Computed values

LDA run on MnPdGe (space group P-62m, hexagonal), (10-10) facet, 10.0 Å film finished: net spin moment = 1.12 μB per atom
GGA-PBEsol run on tetragonal BaTiO3 finished: calculated widest gap in the density of states around EF = 1.849 eV, calculated energy separation between the highest filled and lowest empty states = 1.849 eV; vs observed: band gap = 3.2 eV
HSE run on rhombohedral InSe, nanosheet, 2 layers finished: calculated direct gap Eg,dir = 1.831 eV; vs observed: bulk InSe (rhombohedral, R3m): smallest direct gap = 1.35 eV
LDA run on Rb3Ge3Br2ClI6 (space group Cm) finished: calculated VBM–CBM gap = 0.42 eV
GGA-PBEsol run on WMoN2 (space group P-6m2, hexagonal), (11-20) facet, 8.5 Å film finished: work function Φ = 4.48 eV
PBE+D3(BJ) run on Ga2BP3 (space group Cc, monoclinic), neutral interstitial boron (B_i), 36-atom cell, from the pure elements (remark: doubtful: it includes the strain energy of another functional's geometry) finished: E_form = 3.55 eV
BLYP run on zinc-blende SiGe (space group F-43m), (110) surface, 4.0 Å film, hydrogen-capped finished: EA = 2.77 eV
optB88-vdW run on CsYCdN2 (space group P222, orthorhombic) finished: hole effective mass (harmonic mean over directions) = 1.250 mₑ
LAK run on RbCd2Hg2As3 (space group P-4m2, tetragonal) (remark: doubtful: it includes the strain energy of another functional's geometry) finished: formation energy from the elements = -0.03 eV per atom
WC run on Zr2Au (space group I4/mmm, tetragonal), (100) facet, 8.3 Å film finished: calculated VBM–CBM gap = 0.00 eV
GGA-PBEsol run on TaNbC2 (space group C2/m), (010) surface, 4.7 Å film finished: work function Φ = 4.16 eV
r2SCAN+rVV10 run on Mg2HgZnO4 (space group Amm2, orthorhombic), (010) facet, 12.0 Å film finished: surface energy per unit area = 0.92 J m-2
GGA-PBEsol run on CsKH2F4 (space group I422, tetragonal), (100) facet, 14.8 Å film finished: separation of the film's two opposite outermost atomic planes = 13.22 Å
GGA-PBEsol run on GeSe2 (space group Fdd2, orthorhombic), (010) facet, 15.7 Å film finished: ionization potential (IP) = 5.83 eV
GGA-PBEsol run on rutile SnO2, (001) facet, 8.1 Å film (remark: doubtful: it includes the strain energy of another functional's geometry) finished: surface energy per unit area = 2.06 J m-2
rev-vdW-DF2 run on GeBi2Te4 (space group R-3m), I substituting for Te (3-fold site), 1 in 16 finished: substitutional energy = -0.04 eV